According to DFT-PBEsol, substitutional phosphorus on the carbon site (PC) in Sc$_3$InC in R-3m, rhombohedral (1 of 7 replaced) has a substitution energy of -0.46 eV. According to SevenNet-0 (machine-learned potential), SrMg$_2$PtGa in I4mm, tetragonal has a G$_{VRH}$ of 11.50 GPa, an E$_{Hill}$ of 31.48 GPa, a single-crystal elastic constant C11 of 53.63 GPa, a single-crystal elastic constant C12 of 27.76 GPa, a single-crystal elastic constant C13 of 35.68 GPa and a single-crystal elastic constant C33 of 56.02 GPa. At the DFT-r2SCAN level, a neutral Mo vacancy in MoPd4 in I4/m (30-atom cell, Mo-rich) shows a ΔE$_f$ of 1.91 eV. According to AM05, Zr$_5$Se$_2$S$_2$ in C2/m, monoclinic has a density of states within about 0.4 eV of the Fermi energy of 0.629 states/eV per atom. At the DFT-PBEsol level, the (110) surface of Rh5CuAl4 in P4/mmm (8.4 Å film) shows a density of states within about 0.2 eV of the Fermi energy of 0.586 states/eV per atom. As measured, WS2 (R3m) has an optical gap of 2.0 eV (nanostructure, 1 layer, 295 K, photoluminescence). According to evGW0@r2SCAN, a 2D sheet of 3R-tungsten disulfide in R3m, rhombohedral (2-layer-thick film) has a theoretical E$_g$ of 2.29 eV. According to DFT-HSE06, the (100) surface of Sc$_5$CO$_5$ in C2/m, monoclinic (4.7 Å thick film) (remark: doubtful: it includes the strain energy of another functional's geometry) has a γ$_{surf}$ of 2.68 J/m2. According to PBEsol+DMFT, chromium antimony triselenide in Pnma, orthorhombic has a largest long-lived d-shell local moment in the paramagnetic state of 3.242 μB and a largest instantaneous d-electron local moment of 3.443 μB. At the DFT-r2SCAN level, FeCo$_4$PtNi$_6$ in Immm, orthorhombic shows an average distance d$_{avg}$ from Co to the 12 nearest atoms of 2.503 Å. At the PBEsol+DMFT level, Nb$_8$Rh in I4/mmm, tetragonal shows a largest long-lived d-shell local moment in the paramagnetic state of 0.093 μB, a largest instantaneous d-electron local moment of 1.741 μB and a quasiparticle mass renormalization of 1.107. According to DFT-HSE06, a neutral sulfur vacancy defect (VS) (site 4 of 5) in MgZn$_5$S$_5$Se in R3m, rhombohedral (simulation box of 36 atoms) has an average outward movement of the atoms coordinating the defect site of -0.283 Å and a maximum host-atom displacement of 0.439 Å. According to DFT (LDA), a (010)-oriented slab of In$_5$Ge (around 8 angstroms thick, outermost indium swapped out for aluminum) has a theoretical E$_g$ of 0.00 eV.